Computed values

Calculations on tetragonal GeMo2Si3 in P4/nmm with HISS yield a theoretical band gap Eg of 0.00 eV.
Calculations on tetragonal tungsten diselenide in P42/mnm with hybrid DFT (HSE06) yield an E_f of -0.04 eV atom⁻¹. Experiment gives WSe2 (P63/mmc) a formation enthalpy of -190 kJ/mol (at 298 K).
With DFT (LDA), we obtain for monoclinic Be2Li3NaS4 in Cm (under 4 GPa pressure) a theoretical band gap Eg of 3.94 eV.
Calculations on monoclinic AlBGaInSb4 in Pm with DFT (PBEsol) (remark: without LO-TO splitting) yield a highest phonon wavenumber at q = 0 (without LO–TO splitting) of 488 1/cm.
Calculations on orthorhombic O8Ta2Zn3 in Cmce with DFT (r2SCAN) yield a CBM effective mass of 0.47 m_0.
With DFT (PBEsol), we obtain for tetragonal FeMn2Zn in P4/mmm (remark: without LO-TO splitting) a highest phonon wavenumber at q = 0 (without LO–TO splitting) of 273 1/cm.
Calculations on orthorhombic GaH4InNa2 in Amm2 (ε = +2.4% along [001], all other strain components zero) with GW (G0W0 from r²SCAN) yield a theoretical smallest direct gap of 1.966 eV.
Calculations on SrSi2 in P-3m1 with hybrid DFT (HSE06) yield a N(E) within ~0.4 eV of EF of 0.146 states/eV per atom.
With DFT (PBEsol), we obtain for La2InSi2 in Immm a longitudinal acoustic velocity (polycrystalline average) of 4.608 km/s, a polycrystalline shear wave velocity of 2.674 km/s and an elastic Debye temperature θD of 305.2 K.
Calculations on In2Ga3N5 in Imm2 with rev-vdW-DF2 yield a harmonic average of the effective mass of holes over crystal directions of 0.922 m_0.
With PET-OMat-S (machine-learned potential), we obtain for trigonal Ag2S2Sr in P-3m1 an average volume per atom of 22.7 Å^3/atom.
Calculations on monoclinic strontium stannate in C2/m with HISS yield a theoretical band gap Eg of 4.74 eV. Experiment gives SrSnO3 (Pnma) a band gap of 3.93 eV.
Calculations on trigonal zinc oxide in P3m1 with BEEF-vdW yield an average volume per atom of 12.6 Å^3/atom. Experimentally, ZnO (P63mc) has a volume of 11.90 Å³/atom (293 K, diffraction).
Calculations on NaAg3HfS4 in P-43m with DFT (r2SCAN) yield a CBM effective mass of 0.34 m_0.
Calculations on monoclinic GePd8Sn in C2/m with BEEF-vdW yield an average volume per atom of 17.6 Å^3/atom.
Calculations on trigonal AlGaN2 in P3m1 with hybrid DFT (HSE06) yield a theoretical smallest direct gap of 4.224 eV.